At the DFT-PBEsol level, NiRu2Mo3(11-20) surface (P-6m2) (5.4 Å slab) shows a density of states within about 0.2 eV of the Fermi level of 1.214 states/eV per atom.
At the DFT-r2SCAN level, Mo3V2Nb4(10-10) surface (P-3m1) (11.6 Å slab) shows a density of states within about 0.2 eV of the Fermi level of 1.012 states/eV per atom.
At the DFT-HSE06 level, a neutral zirconium vacancy in a sheet of TaZr2Se6 (calculated in a cell of 36 atoms) shows a density of states within about 0.4 eV of the Fermi level of 0.023 states/eV per atom.
In the lab, LaAlO3 (Pm-3m) shows a volume of 11.08 Å³/atom (diffraction). At the DFT-PBEsol level, LaAlO3 (C2/c) shows a volume of 14.2 Å³/atom.
At the SCAN+rVV10 level, Ni4CaSi2(0 0 1) surface (P4_2/mnm) (7.2 Å slab) (remark: doubtful: it includes the strain energy of another functional's geometry) shows a surface energy of 2.19 J/m2.
According to r2SCAN+rVV10+SOC, niobium on the molybdenum site (6-fold site) in ordered W0.5Mo4.5Ge3 (C2) (1-in-18 replacement) has a density of states within about 0.4 eV of the Fermi level of 0.622 states/eV per atom.
According to HSE06+D3, a two-dimensional structure of Bi2Se2Te (R3m) (layer count 1) has a cleavage energy of 0.25 J/m2.
According to DFT-HSE06, ordered Ti2In0.5Ga0.5(1 1 0) surface (C2/m) (11.4 Å slab) has a work function of 3.27 eV.
According to SOGGA11, a neutral cobalt-on-tin antisite in SnCoFe2N (P4/mmm) (supercell size: 30 atoms, reference: pure elements) (remark: doubtful: it includes the strain energy of another functional's geometry) has a defect formation energy of -0.30 eV.
At the DFT-r2SCAN level, a neutral scandium-on-thallium antisite in TlScNa2Cl6 (R3) (calculated in a cell of 40 atoms) (remark: doubtful) shows a theoretical widest gap near the Fermi level of 3.311 eV.
According to DFT-r2SCAN, In5Nb2 (P4/mbm) has an energy of formation of -0.13 eV/atom.
Experimentally, WBaO4 (I41/a) has a formation enthalpy of -1703 kJ/mol, or -2.942 eV/atom (298 K). According to DFT-r2SCAN, WBaO4 (P2_1/m) has an energy of formation of -2.80 eV/atom.
According to DFT-HSE06, Rb substituting for Tl (8-fold site) in Tl3CoCl5 (I4/mcm) (1 in 12) has a theoretical widest gap near the Fermi level of 3.861 eV, a theoretical gap between filled and empty levels of 3.861 eV, a net spin moment of the cell of 12 μB and a largest spin moment on one atom of 2.642 μB.
According to DFT-r2SCAN, a neutral silicon vacancy (site 1 of 5) in ordered Si0.5Ge0.3Sn0.2 (Cm) (calculated in a cell of 30 atoms) has a mean outward shift of the defect site's first shell of neighbours of -0.438 Å and a largest shift of a host atom of 1.949 Å.
At the DFT-PBEsol level, Si(0 0 1) surface (P2_1/m) (H-passivated thin film, t = 15.7 Å) shows an ionization energy of 4.25 eV.
At the TASK level, a neutral nitrogen vacancy (site 4 of 5) in WNb5CN5 (Cm) (calculated in a cell of 36 atoms) shows a density of states within about 0.4 eV of the Fermi level of 0.230 states/eV per atom.
At the HSE12s level, GeSi2(1 0 1) surface (I4_1/amd) (H-passivated thin film, t = 15.2 Å) shows a theoretical smallest direct gap of 1.508 eV.
According to DFT-r2SCAN, tellurium on the sulfur site (site 1 of 3) in a sheet of Pt2Hf2S3Se5 (1-in-9 replacement) has a theoretical widest gap near the Fermi level of 0.872 eV and a theoretical gap between filled and empty levels of 0.872 eV.
At the MACE-MPA-0 (machine-learned potential) level, scandium on the hafnium site (14-fold site) in Ti2Ni-type PtHf2 (1-in-16 replacement) shows a substitution energy of -0.27 eV.
At the DFT-PBEsol level, a neutral gallium vacancy (site 6 of 6) in AlGa6P3As4 (Imm2) (supercell size: 28 atoms, reference: pure elements) shows a defect formation energy of 3.78 eV.
At the DFT-PBEsol level, Cu2Ni2Co (P-3m1) shows an elastic constant C13 of 113.8 GPa, an elastic constant C33 of 373.0 GPa, an elastic constant C44 of 70.18 GPa, a largest spin moment on one atom of 1.712 μB, a Poisson's ratio (Hill average) of 0.312 and a longitudinal speed of sound in a polycrystal of 5.833 km/s.
According to DFT-HSE06, carbon on the arsenic site (site 2 of 3) in Ga6InAs7 (R3) (1-in-14 replacement) has a theoretical widest gap near the Fermi level of 1.197 eV and a theoretical gap between filled and empty levels of 0.000 eV.
According to DFT-HSE06, SnFrTe3 (P-1) has a lattice constant a of 7.866 Å, a lattice constant b of 8.634 Å, a lattice constant c of 8.440 Å, a density of 5.142 g/cm³, a mean distance to the nearest neighbour of 2.980 Å and a shortest distance between two atoms of 2.690 Å.
According to DFT-PBEsol, V3TiC2P2(11-20) surface (P3m1) (4.6 Å slab) has a surface energy of 2.80 J/m2.
At the DFT-r2SCAN level, the (100) surface of Ti2NiZn5 (I4/mmm) (3.8 Å film) shows a work function of 3.99 eV.
At the DFT-PBEsol level, NiZrB4(0 1 0) surface (Cmmm) (9.1 Å slab) shows a work function of 4.39 eV.
According to DFT-PBEsol, Sr2GeO4 (P2_1/m) has a theoretical smallest direct gap of 3.634 eV.
Experimentally, AlCo2Ta (Fm-3m) has an ordered moment of 0.75 μB (for Co). According to DFT-PBEsol, L21 AlCo2Ta has a density of states within about 0.4 eV of the Fermi level of 0.535 states/eV per atom, a spin polarisation near the Fermi level of 0.48 % and a largest spin moment on one atom of 0.988 μB.
According to MACE-MPA-0 (machine-learned potential), Pd2Co3Fe (P-3m1) has an energy of formation of 0.11 eV/atom.
According to rVV10, a sheet of TiSn4S5Se5 (Cm) (2 layers) (remark: doubtful) has an ionization energy of 6.01 eV.
At the DFT (LDA) level, Co2Fe7 (P-3m1) (remark: doubtful: it includes the strain energy of another functional's geometry) shows an energy of formation of 0.08 eV/atom.
At the DFT-PBEsol level, Pb substituting for Pt (8-fold site) in Pt2Te (C2/m) (1 in 24) (remark: doubtful) shows a substitution energy of 0.83 eV.